First-principles data

According to HSE, rocksalt SrS [No. 225] has a computed Eg of 3.44 eV. Measurements on SrS (Fm-3m) find a band gap of 4.1 eV.
According to r2SCAN+U, ZnCo3Fe8O16 [Pm] has a computed Eg of 1.52 eV.
At the r²SCAN level, C14 GdRu2 shows a computed Eg of 0.00 eV.
According to HSE, MgSiPoTe4 [I-4] has a computed Eg of 1.81 eV.
According to HSE, orthorhombic Rb2CuVS4 [No. 70] has a computed Eg of 2.32 eV.
At the HSE level, rhombohedral Sc6TeO12 [No. 148] shows a computed Eg of 5.41 eV.
According to HSE, Cs2PdI6 [Fm-3m] has a computed Eg of 0.53 eV.
At the r2SCAN+U level, BaCrF4 [R-3] shows a computed Eg of 2.73 eV.
At the r²SCAN level, Ti4TcPtB2 [I4/mcm] shows a computed Eg of 0.00 eV.
According to HSE, monoclinic NaMoS2 [No. 15] has a computed Eg of 2.43 eV.
According to HSE, cubic Cs3Bi [No. 225] has a computed Eg of 0.75 eV. Measurements on it find a band gap of 0.55 eV (β).
According to HSE, tetragonal K4OCl2 [No. 139] has a computed Eg of 2.19 eV.